Crystal & Symmetry & System & Functional & Remark & Result & measured \\
\hline
α-cristobalite O$_2$Si & - & neutral silicon vacancy, 24-atom cell & r2SCAN & doubtful & largest spin moment on one atom 0.821 μB & - \\
C$_5$Si & P3m1, No. 156 & arsenic replacing carbon (site 5 of 5), under +0.75% of biaxial strain in the (0001) plane ({111} on the underlying cubic axes), 1 in 45 & LDA & - & calculated widest gap near the Fermi level 0.841 eV; calculated gap between filled and empty levels 0.000 eV & - \\
rock-salt HfN & - & - & SCAN & - & volume 11.4 Å³/atom & volume 11.53 Å³/atom (diffraction) \\
MoN$_4$TaW$_2$ & P3m1, No. 156 & neutral tantalum vacancy, 32-atom cell, from the pure elements & PBEsol & - & defect formation energy 0.80 eV & - \\